DFT results

compound; symmetry; system; functional; remark; result; experiment
InTe; -; 2D sheet, 2L, θ = 180°, Te-over-hollow registry; r2SCAN; doubtful: it includes the strain energy of another functional's geometry; interlayer binding energy Eb of the two sheets 0.008 J m⁻²; -
NiPtPd2Si4; Pm; 1 + 1 superlattice; r2SCAN+rVV10; -; D(E) averaged from about 0.4 eV below to about 0.4 eV above EF 0.264 states/eV per atom; -
In₂NSb; P-4m2, No. 115; -; PBEsol; -; E_form 0.3 eV per atom; -
WSSe; -; 2D sheet; LDA; -; E_form -0.8 eV per atom; -
FeMo; Pm-3m; 1 + 1 superlattice; MACE-MPA-0 (machine-learned potential); -; V/N 13 Å^3/atom; -
Be₂IBr₃; Cm, No. 8; -; LDA; -; direction-averaged hole mass mh (harmonic mean) 2.563 m_e; -
Li; Fm-3m; -; PBEsol; -; D(E) averaged from about 0.4 eV below to about 0.4 eV above EF 0.482 states/eV per atom; -
MnFeS2O8; Amm2; 2 + 2 superlattice; PBE; -; avg. distance from Fe to its 6 NNs 2.165 angstrom; -
MoTe₂; -; 2D sheet, double layer, interlayer rotation 180°, Te–Te eclipsed across the interface; rev-vdW-DF2; -; interlayer binding energy Eb of the two sheets 0.218 J m⁻²; -
SnSe2; -; sheet, two layers, turned 180°, Se over Se; PBE+D3(BJ); -; electron affinity 5.3 eV; -
Mg₂Zn₂S₂SeTe; P1, No. 1; 2/2 superlattice; PBE; -; "theoretical density 3.766 g/cc; mean NN distance 2.453 angstrom; length of lattice vector a 6.699 angstrom; unit-cell parameter b 7.143 angstrom; lattice parameter c 8.294 angstrom; avg. distance from Zn to its 4 NNs 2.481 angstrom"; -
CsCl-type RbBr; -; -; r2SCAN; -; V/N 35 Å^3/atom; RbBr (Fm-3m): volume = 40.65 Å³/atom (diffraction)
MnBi₂Te₄; -; 2D sheet, bilayer, one layer rotated by 180°, Te directly above Bi; PBE+D3(BJ); -; "largest on-site spin moment 4.168 μ_B; interlayer binding energy Eb of the two sheets 0.429 J m⁻²"; -
MgVAs₂; P6₃/mmc, No. 194; -; PBE; -; E_form -0.4 eV per atom; -
Y₆AlGaC₂; R-3m, No. 166; 2/2 superlattice; PBEsol; -; E_form -0.5 eV per atom; -
VTe₂; -; 2D sheet, double layer, interlayer rotation 180°, Te–Te eclipsed across the interface; LDA; doubtful; WF 4.9 eV; -
CrMo; Cmmm, No. 65; 1/1 superlattice; LDA; -; V/N 13 Å^3/atom; -
CdCl2; -; sheet, two layers, parallel, Cl over a deeper Cl; PBE+D3(BJ); -; ionization potential (IP) 8.0 eV; -
NbS₂; -; 2D sheet, bilayer, one layer rotated by 180°, S directly above Nb; PBE+D3(BJ); -; WF 6.1 eV; -
InS; -; 2D sheet, bilayer, one layer rotated by 180°, S directly above In; HSE06; -; electron affinity 4.3 eV; -
ZnO; -; -; HSE06@PBE; -; calculated band gap Eg 2.4 eV; band gap = 3.3 eV (298 K)
Li₂CuHgSb₂; P3m1, No. 156; 2/2 superlattice; SevenNet-0 (machine-learned potential); -; V/N 21 Å^3/atom; -
AlGaPAs; Pmm2; 1 + 1 superlattice; PBE+D3; -; electron band mass 0.31 m_e; -
CdI2; -; sheet; LDA; -; electron affinity 3.9 eV; -
TiTe₂; -; 2D sheet; PET-OMAD-S (machine-learned potential); doubtful: it includes the strain energy of another functional's geometry; E_form -0.7 eV per atom; -
Pb₂Sn₂SeSTe₂; P4/mmm, No. 123; 1/1 superlattice; PET-MAD-S 1.6 (machine-learned potential); -; "Hill shear modulus 21.88 GPa; Hill Young's modulus EH 56.43 GPa; second-order elastic constant C11 72.27 GPa; second-order elastic constant C12 48.93 GPa; second-order elastic constant C13 11.30 GPa; second-order elastic constant C33 114.3 GPa"; -
HfZrCo₄; F-43m, No. 216; 1/1 superlattice; PET-OMat-S (machine-learned potential); -; Debye temperature ΘD from the average sound velocity 367.2 K; -
LaGeSn; I-4m2, No. 119; -; PBE; -; "length of lattice vector a 4.335 angstrom; lattice parameter c 17.76 angstrom; theoretical density 6.573 g/cc; mean NN distance 2.885 angstrom; avg. distance from La to its 12 NNs 3.492 angstrom"; -
PdPtAu₂; P-6m2, No. 187; 1/1 superlattice; LDA; -; "second-order elastic constant C33 321.7 GPa; second-order elastic constant C44 31.25 GPa"; -
Cd2ZnSeSTe; Pmn21; 2 + 2 superlattice; SevenNet-0 (machine-learned potential); -; V/N 28 Å^3/atom; -
NaLiAs2Se4; Cm; 2 + 2 superlattice; PBEsol; -; V/N 22 Å^3/atom; -
GaN; -; -; PET-OMat-S (machine-learned potential); -; V/N 12 Å^3/atom; volume = 11.52 Å³/atom (diffraction)